Compound & Symmetry & System & Method & Computed band gap E$_g$ [eV] & observed \\
\hline
MgMoO$_4$ (magnesium molybdate) & Cmcm & - & HSE & 5.4 & MgMoO4 (C2/m): band gap 4.97 eV (single crystal, optical absorption edge) \\
AlBN2 & Cm & at 1.5 GPa & mTASK & 4.7 & - \\
HfSn2Se6 & P-3m1 & - & vdW-DF3-opt2 & 0.4 & - \\
CaCl2 & R-3m & - & rVV10 & 5.0 & CaCl2 (Pnnm): band gap 10.5 eV (single crystal, XPS and quantum yield) \\
orthorhombic-I zirconium(IV) oxide & - & - & HSE & 5.4 & ZrO2 (phase not stated): band gap 5.8 eV \\
NaTlSeTe & I212121 & - & HSE & 1.4 & - \\
Y3Cu3SiGe2 & P-62m & - & optPBE-vdW & 0.0 & - \\
HgB$_2$C$_8$N$_8$ & P-3m1 & (0001)-plane biaxial strain: -1.5% & PBEsol0 & 7.1 & - \\
BaTiP$_2$O$_8$ & P-3m1 & - & r²SCAN & 2.8 & BaTiP2O8 (phase not stated): band gap 3.8 eV (298 K) \\
TaVWRu & P4mm & uniaxially strained by -3% along [110] & HSE & 0.0 & - \\
SrPb$_4$Se$_2$S$_3$ & Immm & - & r²SCAN & 1.2 & - \\
MoRh$_2$Zn & I4/mmm & - & M11-L & 0.0 & - \\
TiZr$_2$N$_3$ & P6$_3$/mmc & - & HSE12+SOC & 0.0 & - \\
Be$_2$CdPbSe$_4$ & I-4 & - & HSE & 1.4 & - \\
NbTa2W3 & Amm2 & - & AM05 & 0.0 & - \\
Fr$_2$MoAgBr$_6$ & Fm-3m & - & WC & 0.3 & - \\
MoTeSe & Cm & - & HISS+SOC & 1.3 & - \\
BaSr3H4N4 & Imm2 & - & HSE & 2.3 & - \\
MgHg4O5 & I-4 & - & DFT-LDA & 0.0 & - \\
Au6LiAg & Cmmm & - & PBEsol+D3(BJ) & 0.0 & - \\
Pb4SnSe3Te2 & R3m & - & GGA-PBEsol & 0.2 & - \\
HgZnSe$_2$ & I-42d & - & WC & 0.0 & - \\
Cs$_2$O (dicesium oxide) & Fm-3m & - & HSE & 2.8 & Cs2O (R-3m): band gap 2.0 eV \\
Ta$_2$Nb$_2$NiPd & P4mm & - & DFT-LDA & 0.0 & - \\